Computed values

LDA gives ordered In$_{0.4}$Al$_{0.6}$N [R3m] ((0001) plane strained biaxially by +1%) a theoretical band gap of 1.1 eV. HSE06 predicts that YTaO$_4$ [I$\bar{4}$m2] has a theoretical band gap of 3.9 eV. In the lab, YTaO4 (phase not stated) shows an optical gap of 5.2 eV (luminescence excitation spectrum). r²SCAN predicts that GeBi$_3$SbTe$_7$ [P3m1] ((0001) plane strained biaxially by +1.5%) has a theoretical band gap of 0.4 eV. r2SCAN+D3(BJ) predicts that β-quartz GeO2 [P6222] has a theoretical band gap of 3.9 eV. Measurements on GeO2 (rutile, P42/mnm) find a band gap of 4.68 eV (10 K, optical absorption). MS2 gives BaNiS$_2$ [P4/nmm] (+2% [110] uniaxial strain, lateral dimensions fixed) a theoretical band gap of 0.0 eV. HSE06@PBE gives YAgO$_2$ [P6$_3$/mmc] ((0001) plane strained biaxially by +2.4%) a theoretical band gap of 3.8 eV. r²SCAN predicts that Sr$_2$InMnO$_5$F [Pmmm] (remark: not the ground state) has a theoretical band gap of 0.0 eV. GGA-PBE gives Ag2Nb2O3Se3 [R3] a theoretical band gap of 0.0 eV. GGA-PBE predicts that a 2D slab of TlI (under an in-plane biaxial strain of +0.5%) has a theoretical band gap of 2.8 eV. HSE06@PBE predicts that cubic K$_2$SiF$_6$ [Fm$\bar{3}$m] (+1.6% [001] uniaxial strain, lateral dimensions fixed) has a theoretical band gap of 9.3 eV. Measurements on unstrained K2SiF6 (Fm-3m) find an optical gap of 9.6 eV (powder, 7.3 K, exciton peak in synchrotron VUV luminescence excitation spectrum). PBE0 gives B$_5$P$_3$As$_2$ [R3m] ((0001) plane strained biaxially by +1%) a theoretical band gap of 2.4 eV. TPSS gives Li$_2$ZrSeO$_6$ [R3] a theoretical band gap of 2.5 eV. LAK predicts that FePtNi6 [P4/mmm] has a theoretical band gap of 0.0 eV. GGA-PBE predicts that La$_2$ScLuO$_6$ [Pm] ([001] axis strained uniaxially by -0.5%) has a theoretical band gap of 3.7 eV. r²SCAN gives CrFePtPd [Pmm2] (+3.38% shear strain between [001] and [010]) a theoretical band gap of 0.0 eV. TPSS gives Ba$_2$SnTiO$_6$ [P4/mmm] ((001) plane strained biaxially by -2%) a theoretical band gap of 1.9 eV. HSE06@PBE gives In$_2$GaAlO$_6$ [P$\bar{6}$m2] a theoretical band gap of 3.7 eV. PBEsol0 gives Cs$_2$GeCl$_3$I$_3$ [R3m] (at the lattice parameters of Cs$_2$SnCl$_3$I$_3$) a theoretical band gap of 2.0 eV. HSE06@PBE gives La$_2$Se$_2$HI [Pmm2] a theoretical band gap of 0.9 eV. GGA-PBE gives ZrTi3NbN5 [I4mm] (+3% biaxial strain in the (001) plane, other dimensions held) a theoretical band gap of 0.0 eV. HSE06 predicts that ordered W$_{0.5}$Mo$_{0.5}$S$_2$ [P$\bar{6}$m2] (at 4 GPa) has a theoretical band gap of 1.2 eV. When W0.5Mo0.5S2 (alloy, P63/mmc) at ambient pressure is measured, the band gap is 1.4 eV (photoluminescence at ambient conditions). PBE0 predicts that B1 LaP (remark: doubtful: the step to a band edge, which was taken from another method's bands, may not hold here) has a theoretical band gap of 0.8 eV. HSEsol predicts that LuTaO$_4$ [C2] has a theoretical band gap of 4.5 eV. GGA-PBE predicts that GeSi$_2$O$_6$ [C2] ((001) plane strained biaxially by +0.75%) has a theoretical band gap of 4.5 eV.